First-principles data

Compound & Symmetry & System & lab value & Method & Remark & V/N [Å³/atom] \\
\hline
ordered Sn$_{0.5}$Si$_{0.5}$O$_{2}$ & #65 & - & - & SCAN & - & 9.8 \\
Ge2SiC & P-4m2 & +1% biaxial strain in the (100) plane & - & GFN1-xTB (tight binding) & - & 18.2 \\
SnSi$_{2}$ & #141 & - & - & SevenNet-0 (machine-learned potential) & doubtful: it relaxed to a cell whose proportions differ from the given one's by over 8% & 21.1 \\
ordered GeS$_{0.2}$Se$_{0.8}$ & #166 & - & - & DFT-PBE & - & 22.3 \\
MoSeTe & #156 & biaxially strained by +0.75% in the (0001) plane & - & PET-OMat-S+D3(BJ) (machine-learned potential) & - & 22.1 \\
AlGaCO & #160 & at 5 gigapascals & - & DFT-r2SCAN & - & 11.5 \\
AlAsO4 & I-4 & -3% uniaxial strain along [001] & unstrained AlAsO4 (P3121): volume 13.66 Å³/atom (diffraction) & PET-OMat-S+D3(BJ) (machine-learned potential) & - & 16.0 \\
B$_{2}$NAs & #115 & biaxially strained by -1% in the (110) plane & - & rSCAN & - & 9.4 \\
La3Ag & P63/mmc & at 2 GPa & - & PET-MAD-S 1.6 (machine-learned potential) & doubtful: it relaxed to a cell whose proportions differ from the given one's by over 8% & 28.3 \\
PbCdTe2 & R-3m & +1.5% biaxial strain in the (0001) plane & - & PET-OMat-S (machine-learned potential) & - & 32.5 \\
Ni$_{9}$Ga$_{3}$C & #123 & biaxially strained by -0.75% in the (001) plane & - & PET-OMat-S (machine-learned potential) & - & 11.1 \\
ScF$_{3}$ (scandium fluoride) & #164 & at 12 gigapascals & ScF3 (Pm-3m) at ambient pressure: volume 16.15 Å³/atom (300 K, diffraction) & DFT (LDA) & - & 10.4 \\
Ruddlesden-Popper strontium orthotitanate & #139 & at 4 gigapascals & Sr2TiO4 (I4/mmm) at ambient pressure: volume 13.58 Å³/atom (diffraction) & DFT-r2SCAN & - & 13.3 \\
ordered Ga$_{1.5}$Al$_{0.5}$O$_{3}$ & #155 & ordered, space group R32, 38% unlike pairs & - & GFN1-xTB (tight binding) & - & 10.3 \\
ordered Zr$_{0.5}$Ti$_{0.5}$Si & #10 & - & - & optB86b-vdW & - & 16.2 \\
ordered Mg$_{0.5}$Zn$_{0.5}$O & #15 & - & - & DFT-r2SCAN & - & 9.5 \\
ordered Ga$_{0.75}$Al$_{0.25}$As & #6 & biaxially strained by +2% in the (001) plane & - & PET-MAD-S 1.6 (machine-learned potential) & - & 23.6 \\
spinel zinc indate & - & - & - & PET-MAD-S 1.6 (machine-learned potential) & - & 12.7 \\
YSc$_{5}$N$_{6}$ & #164 & biaxially strained by +2.4% in the (0001) plane & - & DFT-PBEsol & - & 12.1 \\
rock salt lanthanum nitride & #225 & - & volume 18.50 Å³/atom (diffraction) & WC & - & 18.1 \\
SrAsFeMnO$_{6}$ & #146 & - & - & DFT-PBE & - & 12.3 \\
oP10-iron tetraboride & - & at 10 gigapascals & FeB4 (Pnnm) at ambient pressure: volume 7.28 Å³/atom (diffraction) & DFT-r2SCAN & - & 6.9 \\
MgGeN$_{2}$ (magnesium germanium nitride) & #14 & biaxially strained by +1% in the (010) plane & - & DFT-PBE & - & 13.1 \\
YSc$_{4}$GaN$_{6}$ & #99 & [001] axis strained uniaxially by +2% & - & DFT-PBEsol & - & 11.7 \\
Mn$_{3}$CuAs$_{2}$ & #99 & - & - & PET-OMat-S (machine-learned potential) & - & 13.9 \\
K$_{4}$PbO$_{4}$ & #2 & at 1.5 gigapascals & K4PbO4 (P-1) at ambient pressure: volume 20.79 Å³/atom (diffraction) & DFT-PBEsol & - & 19.7 \\
ordered In$_{0.5}$Sc$_{0.5}$N & #156 & at 12 gigapascals & - & MACE-MPA-0 (machine-learned potential) & - & 13.3 \\
TaWN$_{2}$ & #25 & - & - & DFT-PBE & - & 10.6 \\
K$_{3}$P (potassium phosphide) & #194 & - & - & revPBE & - & 37.7 \\
Pb$_{2}$TiSnO$_{6}$ & #123 & ordered, space group P4/mmm, 67% unlike pairs & - & DFT-PBEsol & - & 12.8 \\
In$_{6}$N$_{2}$As$_{3}$Sb & #156 & [11-20] axis strained uniaxially by -1% & - & DFT (LDA) & - & 23.7 \\
AlW$_{2}$Mo$_{3}$ & #6 & biaxially strained by +1% in the (100) plane & - & DFT-PBEsol & - & 15.5 \\